brannerite-type CdV2O6 (C2/m): theory against experiment

### Density
| source | value | notes |
|---|---|---|
| r²SCAN+D4 | 4.86 g/cm³ | calculated |
| GGA-PBEsol | 4.855 g/cm³ | calculated |
| r2SCAN meta-GGA | 4.8 g/cm³ | calculated |
| r²SCAN+U | 4.81 g/cm³ | calculated |
| r²SCAN+rVV10 | 4.89 g/cm³ | calculated |
| r²SCANh | 4.82 g/cm³ | calculated |
| experiment | 4280 kg/m³, or 4.28 g/cm³ | - |

### Volume
| source | value | notes |
|---|---|---|
| r2SCAN meta-GGA | 11.92 Å³/atom | calculated |
| PET-OMat-S (machine-learned potential) | 12.46 Å³/atom | calculated |
| PET-MAD-S 1.6 (machine-learned potential) | 11.88 Å³/atom | calculated |
| r²SCAN+U | 11.91 Å³/atom | calculated |
| r²SCAN+rVV10 | 11.7 Å³/atom | calculated |
| AM05 | 11.79 Å³/atom | calculated |
| DFT-LDA | 11.31 Å³/atom | calculated |
| optB88-vdW | 12.01 Å³/atom | calculated |
| r²SCANh | 11.88 Å³/atom | calculated |
| GGA-PBEsol | 11.78 Å³/atom | calculated |
| r²SCAN+D4 | 11.77 Å³/atom | calculated |
| experiment | 12.01 Å³/atom | diffraction |